{"formula": "rhombohedral barium nickel oxide (Ba3NiO4)", "sg": "R3c", "xc": "HSE06 hybrid DFT", "calculated lowest direct bandgap [eV]": 3.65, "calculated SOC-corrected band gap [eV]": 3.54}
{"formula": "orthorhombic GaCuTeS", "sg": "I2_12_12_1", "xc": "HSE06 hybrid DFT", "calculated lowest direct bandgap [eV]": 1.36}
{"formula": "rhombohedral FeNi2SbO6", "sg": "R3", "xc": "HSE06 hybrid DFT", "calculated lowest direct bandgap [eV]": 3.30, "calculated SOC-corrected band gap [eV]": 3.24}
{"formula": "hexagonal La2O3", "sg": "P-3m1", "experimental value": "La2O3 (C-form, Ia-3): optical gap = 5.6 eV (film, onset of strong absorption, UV absorption edge)", "xc": "r2SCAN meta-GGA", "calculated lowest direct bandgap [eV]": 4.35}
{"formula": "geikielite (TiMgO3)", "sg": "R-3", "experimental value": "band gap = 3.7 eV (geikielite), density = 3.85 g/cm³", "xc": "HSE06 hybrid DFT", "calculated lowest direct bandgap [eV]": 5.39, "crystallographic density Dx [g cm⁻³]": 3.92, "E_hull (compound itself excluded from the hull) [meV per atom]": -9}
{"formula": "orthoenstatite-type MgGeO3", "experimental value": "optical gap = 5.68 eV (polycrystal, 295 K, diffuse reflectance); MgGeO3 (ilmenite, R-3): density = 4.97 g/cm³", "xc": "HSE06 hybrid DFT", "calculated lowest direct bandgap [eV]": 5.03, "crystallographic density Dx [g cm⁻³]": 4.25, "E_hull (compound itself excluded from the hull) [meV per atom]": -14}
{"formula": "chalcopyrite LiInTe2", "sg": "I-42d", "experimental value": "band gap = 1.46 eV (chalcopyrite), band gap = 1.5 eV (tetragonal, direct)", "xc": "HSE06 hybrid DFT", "calculated lowest direct bandgap [eV]": 2.32, "calculated SOC-corrected band gap [eV]": 2.02}
{"formula": "rhombohedral lithium tantalum oxide (Li2Ta4O11)", "sg": "R-3c", "xc": "HSE06 hybrid DFT", "calculated lowest direct bandgap [eV]": 5.21, "calculated SOC-corrected band gap [eV]": 4.91, "crystallographic density Dx [g cm⁻³]": 7.46, "E_hull (compound itself excluded from the hull) [meV per atom]": 23}
{"formula": "tetragonal ordered AlSb0.5P0.5", "sg": "I-42d", "xc": "HSE06 hybrid DFT", "calculated lowest direct bandgap [eV]": 1.79}
{"formula": "rhombohedral LuSb3O6", "sg": "R-3", "xc": "HSE06 hybrid DFT", "calculated lowest direct bandgap [eV]": 3.79, "calculated SOC-corrected band gap [eV]": 3.59}
{"formula": "trigonal barium zinc oxide (BaZnO2)", "sg": "P3_121", "xc": "r2SCAN0", "calculated lowest direct bandgap [eV]": 5.02, "crystallographic density Dx [g cm⁻³]": 5.87, "E_hull (compound itself excluded from the hull) [meV per atom]": -12}
{"formula": "CdI2-type GeI2", "experimental value": "band gap = 2.59 eV (optical measurement)", "xc": "HSE06+D3", "calculated lowest direct bandgap [eV]": 2.49, "crystallographic density Dx [g cm⁻³]": 5.35, "E_hull (compound itself excluded from the hull) [meV per atom]": -66}
{"formula": "tetragonal silver beryllium tin selenide (Ag2BeSnSe4)", "sg": "I-4", "xc": "HSE06 hybrid DFT", "calculated lowest direct bandgap [eV]": 1.43}
{"formula": "orthorhombic holmium aluminum oxide (HoAlO3)", "sg": "Pnma", "xc": "r2SCANh", "remark": "4f levels left out", "calculated lowest direct bandgap [eV]": 7.51}
{"formula": "defect chalcopyrite In2HgTe4", "sg": "I-4", "experimental value": "band gap = 0.86 eV (defect chalcopyrite, 298 K, structure assignment uncertain)", "xc": "HSE06 hybrid DFT", "calculated lowest direct bandgap [eV]": 1.30}
{"formula": "trigonal SrGeTeO6", "sg": "P312", "xc": "DFT (PBEsol)", "calculated lowest direct bandgap [eV]": 3.41}